{"formula": "BiSb3Se2Te4", "sg": "Imm2", "xc": "PET-MAD-S 1.6 (machine-learned potential)", "atomic volume [A^3/atom]": 30.7}
{"formula": "InAl2As3", "sg": "P3m1", "xc": "PET-OMAD-S (machine-learned potential)", "bulk elastic modulus [GPa]": 62}
{"formula": "SmLaRh2Pt2", "sg": "Imm2", "case": "(001)-plane biaxial strain: +3%, cell clamped out of plane", "xc": "r²SCAN", "remark": "doubtful: the cells may be in different spin or electronic states, so their differences needn't come from the stated change", "density of states within about 0.2 eV of the Fermi energy [states/eV per atom]": 0.939, "spin polarization P close to the Fermi level [%]": 48.77, "highest spin magnetic moment among all atomic sites [μB]": 5.604}
{"formula": "WMoS2Se2", "sg": "P-6m2", "case": "biaxial ε∥ = +2.4%, (0001) plane", "xc": "PBE+D3(BJ)", "a-axis length [Å]": 3.291, "lattice constant c [Å]": 12.32, "density ρ [g/cc]": 7.214, "mean distance to the closest neighbouring atom [Å]": 2.485, "minimum first-shell coordination distance d_min of Se [Å]": 2.536, "longest Se bond length in the first coordination shell [Å]": 2.536}
{"formula": "Ta2Nb5C7", "sg": "C2/m", "case": "C2/m order with 38% unlike pairs", "xc": "TPSS", "remark": "doubtful: it includes the strain energy of another functional's geometry", "energy per atom referenced to the C2/m-ordered phase with 33% unlike pairs [meV/atom]": -0.647}
{"formula": "BiSbSeTe2", "sg": "R3m", "case": "pressurized to 3 GPa", "xc": "PBE+D3(BJ)", "volume change [%]": -5.932}
{"formula": "ZrSSe", "case": "two-dimensional (2D) nanosheet, biaxial strain ε∥ = +1%", "xc": "optB88-vdW", "calculated direct gap Eg,dir [eV]": 1.267}
{"formula": "OI-HfO2", "measured": "HfO2 (monoclinic, P21/c): band gap = 5.7 eV", "xc": "PBE0@PBE", "calculated band gap [eV]": 6.58}
{"formula": "TeMoO6", "sg": "P4mm", "xc": "GGA-PBE", "formation energy per atom [eV atom⁻¹]": -1.32}
{"formula": "BaCaTi2O6", "sg": "Fm-3m", "xc": "rigid-ion Morse (force field)", "atomic volume [A^3/atom]": 12.2}
{"formula": "SmCo2Al3", "sg": "P6/mmm", "case": "biaxial ε∥ = +0.5%, (0001) plane", "xc": "r²SCAN", "remark": "doubtful: the run may have ended in a false, metastable or unconverged electronic or spin state", "density of states within about 0.2 eV of the Fermi energy [states/eV per atom]": 1.753, "spin polarization P close to the Fermi level [%]": 37.15, "highest spin magnetic moment among all atomic sites [μB]": 5.331}
{"formula": "alpha-cristobalite SiO2", "sg": "P41212", "measured": "SiO2 (P42/mnm): optical gap = 8.75 eV (single crystal, 290 K, optical absorption threshold)", "xc": "HSE06+D4", "calculated direct gap Eg,dir [eV]": 7.371}
{"formula": "PtNi2RuAl2", "sg": "P4mm", "xc": "PET-OMat-S (machine-learned potential)", "formation energy per atom [eV atom⁻¹]": -0.42}
{"formula": "FePdNi6", "sg": "P4/mmm", "case": "biaxial ε∥ = +3%, (001) plane", "xc": "GGA-PBEsol", "a-axis length [Å]": 3.648, "lattice constant c [Å]": 6.788, "density ρ [g/cc]": 9.457, "mean distance to the closest neighbouring atom [Å]": 2.466, "minimum first-shell coordination distance d_min of Ni [Å]": 2.439, "longest Ni bond length in the first coordination shell [Å]": 2.579}
{"formula": "GaAlCO", "sg": "P3m1", "case": "pressurized to 10 GPa", "xc": "PET-OMat-S (machine-learned potential)", "atomic volume [A^3/atom]": 11.5}
{"formula": "BaTaO3", "sg": "Pm-3m", "xc": "LDA", "formation energy per atom [eV atom⁻¹]": -3.29}
{"formula": "TiO2", "sg": "P42/mnm", "case": "lattice fixed to that of SnO2", "measured": "unstrained TiO2 (rutile, P42/mnm): smallest direct gap = 3.2 eV", "xc": "GW (G0W0 from PBE)", "calculated direct gap Eg,dir [eV]": 2.702}
{"formula": "ordered Si0.5Ge2.5N4", "sg": "Pm", "case": "biaxial ε∥ = +1.6%, (001) plane", "xc": "GGA-PBE", "hole effective mass (harmonic mean over directions) [m_0]": 1.456, "E(ε) − E(0) [meV/atom]": 6.311, "mean in-plane stress (negative in compression) [GPa]": 5.343}
{"formula": "Ca2OF2", "sg": "Cmmm", "case": "at 3 GPa", "xc": "GGA-PBEsol", "atomic volume [A^3/atom]": 13.6}
{"formula": "MoSSe", "sg": "P-3m1", "case": "biaxial ε∥ = -1.5%, (0001) plane", "measured": "MoSSe (Janus 2H-type monolayer, P3m1): highest zone-centre phonon = 444 cm⁻¹ (monolayer, 10 K, Raman)", "xc": "PBE+D3(BJ)", "remark": "without LO-TO splitting", "highest optical phonon frequency at Γ [1/cm]": 446}
{"formula": "Ga5AlN6", "sg": "R3", "case": "ε_[0001] = -0.8%, uniaxial", "xc": "GFN1-xTB (tight binding)", "atomic volume [A^3/atom]": 12.8}
{"formula": "Na2FeO3", "sg": "Cmc21", "case": "biaxial ε∥ = +1%, (001) plane", "xc": "PBE0", "remark": "doubtful: the step to a band edge, which was taken from another method's bands, may not hold here", "calculated band gap [eV]": 2.83}
{"formula": "MnFeCo2", "sg": "P4mm", "case": "ε_[100] = +0.5%, uniaxial", "xc": "MEAM (force field)", "E(ε) − E(0) [meV/atom]": 0.147, "σ_uniaxial (tensile > 0) [GPa]": 0.824}
{"formula": "ordered Ge0.5Si0.5O2", "sg": "C2", "xc": "PET-OMat-S (machine-learned potential)", "atomic volume [A^3/atom]": 16.1}
{"formula": "Ga4TeSSe2", "case": "two-dimensional (2D) nanosheet", "xc": "PBE+D3(BJ)", "calculated band gap [eV]": 1.61}
{"formula": "monoclinic Ga2O3", "case": "ε_[100] = +1.5%, uniaxial", "xc": "PET-OMat-S (machine-learned potential)", "E(ε) − E(0) [meV/atom]": 1.086, "σ_uniaxial (tensile > 0) [GPa]": 2.098}
{"formula": "AlTaO4", "sg": "Pbcn", "case": "-2% uniaxial strain along [010]", "xc": "GGA-PBEsol", "hole effective mass (harmonic mean over directions) [m_0]": 1.477, "E(ε) − E(0) [meV/atom]": 4.276, "σ_uniaxial (tensile > 0) [GPa]": -6.639}
{"formula": "GaAl2AsSb2", "sg": "Imm2", "xc": "r²SCAN", "lowest zone-center optical phonon frequency (negative if imaginary) [1/cm]": 69.72}
{"formula": "ordered Ge0.8125Si0.1875", "sg": "Cm", "case": "ε_[010] = -1.5%, uniaxial", "xc": "GFN1-xTB (tight binding)", "remark": "doubtful: the gap is so narrow that the bands may be crossed or inverted", "calculated direct gap Eg,dir [eV]": 0.237}
{"formula": "PtNi3Si4", "sg": "Pm", "case": "ε_[010] = +1.5%, uniaxial", "xc": "CHGNet 0.3.0 (machine-learned potential)", "E(ε) − E(0) [meV/atom]": 0.467, "σ_uniaxial (tensile > 0) [GPa]": 0.870}
{"formula": "YTaO4", "sg": "P-4m2", "case": "pressurized to 2.5 GPa", "measured": "YTaO4 (P2/c) at ambient pressure: volume = 12.25 Å³/atom (diffraction)", "xc": "AM05", "atomic volume [A^3/atom]": 11.1}
{"formula": "TiSe", "sg": "Pnma", "case": "+2.4% uniaxial strain along [100], other dimensions held", "xc": "SevenNet-0 (machine-learned potential)", "E(ε) − E(0) [meV/atom]": 4.472, "σ_uniaxial (tensile > 0) [GPa]": 3.433}